Simulation summary

Experiment gives InP (P63mc) a band gap of 1.42 eV (nanostructure, 300 K, photoluminescence). Calculations on wurtzite InP (P6₃mc, #186) ([11̄00] axis strained uniaxially by -1.6%) with HSE06@PBE yield a calculated bandgap energy of 1.37 eV.

Calculations on monoclinic ordered PbS₀.₂₅Se₀.₂₅Te₀.₅ (P2/m, #10) (+1.8% [100]/[010] shear strain) with HSE03 yield a calculated bandgap energy of 0.85 eV.

Calculations on orthorhombic ordered W₀.₅Mo₀.₅N (Pmm2, #25) ((010) biaxial strain, ε = +0.5%) with DFT (LDA) yield a calculated bandgap energy of 0.00 eV.

Calculations on monoclinic NaLaSn₂O₆ (C2/m, #12) with HSE06@PBE yield a calculated bandgap energy of 3.89 eV.

Calculations on a sheet of CaCdCl4 (+3% uniaxial strain in its plane, at right angles to a shortest lattice vector) with DFT-PBE yield a calculated bandgap energy of 3.99 eV.

With HSE06@PBE, we obtain for CdSnO2 (P4mm) (on the lattice of MgSnO2) a calculated bandgap energy of 0.98 eV.

With DFT (r2SCAN), we obtain for a nanosheet of MoSeTe (biaxial in-plane strain ε = +4.8%) a calculated bandgap energy of 0.57 eV.

Calculations on rhombohedral ordered AlP₀.₅Sb₀.₅ (R3m, #160) (constrained to the Al₂PAs lattice) with DFT (r2SCAN) yield a calculated bandgap energy of 0.43 eV.

With HSE06@PBE, we obtain for tetragonal YInN₂ (P4/nmm, #129) ([110] axis strained uniaxially by +0.8%) a calculated bandgap energy of 1.69 eV.

Calculations on a nanosheet of YLuCl₆ with DFT-PBEsol yield a calculated bandgap energy of 5.09 eV.

Calculations on trigonal ordered Sn₀.₂Si₀.₈C (P3m1, #156) (+3.38% [11̄00]/[112̄0] shear strain) with DFT-PBE yield a calculated bandgap energy of 0.58 eV.

Calculations on trigonal Cr₂MnSb₃ (P3̄m1, #164) with DFT-PBE yield a calculated bandgap energy of 0.00 eV.

As measured, GeBi2Te4 (alloy, R-3m) has a band gap of 0.18 eV (10 K, photon-energy-dependent ARPES). Calculations on GeBi2Te4 (R3m) with r2SCAN+rVV10 yield a calculated bandgap energy of 0.47 eV.

With hybrid DFT (HSE06), we obtain for trigonal Ge₅Si₇ (P3m1, #156) ((101̄0) biaxial strain, ε = -0.5%) a calculated bandgap energy of 0.69 eV.

Experimentally, GaP0.6As0.4 (alloy, F-43m) has a band gap of 2.1 eV (300 K). With hybrid DFT (HSE06), we obtain for monoclinic ordered GaP₀.₆As₀.₄ (Cm, #8) a calculated bandgap energy of 2.10 eV.

With GLLB-SC, we obtain for monoclinic AuGaBr₄ (C2/m, #12) (3 GPa) a calculated bandgap energy of 2.59 eV.